DFT results

Formula  Symmetry  experiment  Method  Minimum direct band gap (evGW0) [eV]
Sr₄ZrN₄  P1̄  -  evGW0 from r2SCAN  2.04
smithsonite (zinc carbonate)  R3̄c  -  evGW0 from r2SCAN  8.36
Ba₃SrNb₂O₉  P3̄m1  -  evGW0 from r2SCAN  5.21
ZnInGaO4  R3m  ZnInGaO4 (R-3m): band gap = 3.27 eV (powder, optical gap)  evGW0 from r2SCAN  3.94